DFT results

PET-OMat-S+D3(BJ) (machine-learned potential) predicts that hexagonal delafossite ScCuO2 (at a pressure of 7.5 GPa) has a volume of 12.1 Å³/atom. In experiments on ScCuO2 (P63/mmc) at ambient pressure, the volume is 12.79 Å³/atom (250 K, diffraction).

LDA predicts that B2 ScAg has a volume of 18.6 Å³/atom. Experimentally, it has a volume of 19.86 Å³/atom (diffraction).

LDA gives strontium hexafluorozirconate (space group Fm-3m) a volume of 20.7 Å³/atom.

SCAN0 predicts that cubic boron monophosphide has a volume of 11.4 Å³/atom. When BP (F-43m) is measured, the volume is 11.68 Å³/atom (diffraction).

r2SCAN predicts that Rb2PdAuF6 (space group Fm-3m) has a volume of 16.6 Å³/atom.

SevenNet-0 (machine-learned potential) gives WMnFeAl (space group F-43m) (+2% biaxial strain in the (001) plane) a volume of 12.9 Å³/atom.

PBEsol predicts that Al3P2As (space group P3m1) has a volume of 21.2 Å³/atom.

HSE12s+SOC gives Ba2CoAgC (space group P4/mmm) (at 3 GPa) (remark: doubtful: the cells may be in different spin or electronic states, so their differences needn't come from the stated change) a volume of 23.7 Å³/atom.

HSE06 predicts that WAlO4 (space group C2/m) (-1% (010) biaxial strain) has a volume of 9.7 Å³/atom. Experimentally, unstrained WAlO4 (C2/m) has a volume of 9.78 Å³/atom (diffraction).

MS0 predicts that B2 iron monosilicide (-2% (111) biaxial strain) has a volume of 9.9 Å³/atom.

r²SCAN+rVV10+SOC gives Nb2W2C3 (space group R3m) a volume of 11.7 Å³/atom.

MS1 predicts that In4AlN2Sb3 (space group R3m) has a volume of 25.3 Å³/atom.

optB88-vdW gives Bi2STeBr2 (space group P3m1) a volume of 32.9 Å³/atom.

BEEF-vdW gives BaCuSnGe2 (space group I4mm) a volume of 24.3 Å³/atom.

r2SCAN predicts that MgCdSe2 (space group R3m) has a volume of 27.6 Å³/atom.

revPBE0 gives Cd4SSeTe2 (space group I-42m) a volume of 31.7 Å³/atom.